DFT results

niobium pentabromide [P1̄, triclinic], lattice parameters and atomic positions from r2SCAN+rVV10 by r2SCAN0 → computed lowest direct bandgap 3.40 eV
Sm2Ti2O5S2 [I4/mmm] by r²SCAN (remark: 4f levels left out) → computed lowest direct bandgap 1.15 eV; vs experiment: band gap = 2.13 eV
rhombohedral caesium germanium iodide by HSE → computed lowest direct bandgap 1.47 eV; vs experiment: band gap = 1.74 eV (300 K, band-edge photoluminescence peak)
lead bismuth vanadium oxide Pb₃BiV₃O₁₂ [Cc, monoclinic] by revPBE → computed lowest direct bandgap 2.78 eV
Pr₂Te₄O₁₁ [C2/c, monoclinic] by HSE06+D3 (remark: 4f levels left out) → computed lowest direct bandgap 4.80 eV
tetragonal potassium azide by GGA-PBE → computed lowest direct bandgap 4.16 eV
cubic Y2O3 [Ia-3] by GGA-PBEsol → computed lowest direct bandgap 4.14 eV; vs experiment: band gap = 5.5 eV
ferric selenite [P6₃/m, hexagonal] by BLYP → computed lowest direct bandgap 1.07 eV
Fe2BP3O12 [P63/m] by r²SCAN → computed lowest direct bandgap 2.30 eV
barium tin sulfide BaSnS₂ [P2₁/c, monoclinic] by optB86b-vdW → computed lowest direct bandgap 1.82 eV; vs experiment: band gap = 2.4 eV (monoclinic)
scheelite-type calcium molybdate by PBE0 → computed lowest direct bandgap 5.84 eV; vs experiment: band gap = 3.79 eV (tetragonal scheelite, powder, UV-vis diffuse reflectance)
Bi₄GeTe₇ [P3̄m1, trigonal], lattice parameters and atomic positions from r2SCAN+rVV10 by G0W0@r2SCAN → computed lowest direct bandgap 0.99 eV; vs experiment: band gap = 0.17 eV (layered, alternating Bi2Te3 quintuple and GeBi2Te4 septuple layers, PbBi4Te7 type, single crystal, 23 K, ARPES)
alpha-beryllium sulphate by BLYP → computed lowest direct bandgap 6.82 eV
potassium mercury tin sulfide K₂Hg₃Sn₂S₈ [Aea2, orthorhombic], lattice parameters and atomic positions from r2SCAN+rVV10 by r2SCAN0 → computed lowest direct bandgap 3.79 eV
half-Heusler ErPdSb by r2SCANh (remark: 4f levels left out) → computed lowest direct bandgap 1.42 eV
AuI [P42/ncm] by vdW-DF3-opt2 → computed lowest direct bandgap 1.52 eV
stannite CZTSe by HSEsol → computed lowest direct bandgap 0.68 eV; vs experiment: Cu2ZnSnSe4 (I-4): band gap = 1.04 eV
Hg₃AsS₄Cl [P6₃mc, hexagonal], using the r²SCAN-relaxed structure by CAM-B3LYP → computed lowest direct bandgap 5.41 eV
Pb₅S₂I₆ [C2/m, monoclinic], lattice parameters and atomic positions from r2SCAN+rVV10 by an optimally tuned hybrid with spin-orbit coupling → computed lowest direct bandgap 2.47 eV; vs experiment: optical gap = 2.0 eV (approximate value, reflection spectra)
rubidium carbonate [P2₁/c, monoclinic] by HSEsol → computed lowest direct bandgap 5.16 eV
1T-zirconium diselenide [P3̄m1, trigonal] by r2SCAN0 → computed lowest direct bandgap 2.76 eV; vs experiment: smallest direct gap = 1.61 eV
UO2 [Fm-3m] by r2SCANh → computed lowest direct bandgap 1.79 eV; vs experiment: band gap = 2.1 eV (fluorite (cubic), single crystal, spectroscopic ellipsometry)
matlockite-type bismuthyl chloride, lattice parameters and atomic positions from r2SCAN+rVV10 by QSGW with the vertex → computed lowest direct bandgap 4.82 eV; vs experiment: smallest direct gap = 3.5 eV (298 K, optical absorption)
Li₂In₂GeSe₆ [Cc, monoclinic], lattice parameters and atomic positions from r2SCAN+rVV10 by G0W0@r2SCAN → computed lowest direct bandgap 2.71 eV; vs experiment: band gap = 2.3 eV (powder)